Within DFT-PBE, ZnCl2 (I-42d) is found to have a cell volume per atom of 28 Å³ per atom. When ZnCl2 (P21/c) is measured, the volume is 25.33 Å³/atom (diffraction).
Within DFT-PBEsol, TiVMnCo (P4mm) is found to have a cell volume per atom of 12 Å³ per atom.
Within DFT-PBEsol, Ni is found to have a cell volume per atom of 10 Å³ per atom. Experimentally, Ni (Fm-3m) has a volume of 10.94 Å³/atom (diffraction).
cubic Si₃N₄ was studied in DFT-PBEsol, where its cell volume per atom equals 8 Å³ per atom. In experiments on Si3N4 (P63/m), the volume is 10.39 Å³/atom (150 K, diffraction).
Within DFT-PBEsol, η2-AlCu (No. 12) is found to have a cell volume per atom of 14 Å³ per atom. Measurements on AlCu (C2/m) find a volume of 14.03 Å³/atom (diffraction).
AlTaO4 (C2/m) was studied in DFT (LDA), where its cell volume per atom equals 11 Å³ per atom. Measurements on it find a volume of 11.73 Å³/atom (diffraction).
AgCuZn (Imma) was studied in DFT-PBEsol, where its cell volume per atom equals 15 Å³ per atom.
NiCuAl (No. 156) was studied in DFT-PBEsol, where its cell volume per atom equals 12 Å³ per atom.
V₄Fe₄Bi₃As (No. 215) was studied in DFT-PBEsol, where its cell volume per atom equals 16 Å³ per atom.
Na₅InSe₄ (No. 11) was studied in MACE-MPA-0 (machine-learned potential), where its cell volume per atom equals 27 Å³ per atom.
Within DFT-PBE, chalcostibite CuSbS₂ is found to have a cell volume per atom of 21 Å³ per atom. Experimentally, it has a volume of 20.70 Å³/atom (diffraction).
Within MACE-MPA-0 (machine-learned potential), InScGa2O6 (R3) is found to have a cell volume per atom of 11 Å³ per atom.
Pt₃NiSi₄ (No. 36) was studied in DFT-PBEsol, where its cell volume per atom equals 14 Å³ per atom.
Within PET-MAD-S 1.6 (machine-learned potential), WTi3C4 (R-3m) is found to have a cell volume per atom of 10 Å³ per atom.
Within MACE-MPA-0 (machine-learned potential), Li₄GeO₄ (No. 63) is found to have a cell volume per atom of 10 Å³ per atom. In experiments on it, the volume is 9.60 Å³/atom (diffraction).
HfZr3CN3 (Amm2) was studied in DFT-r2SCAN, where its cell volume per atom equals 12 Å³ per atom.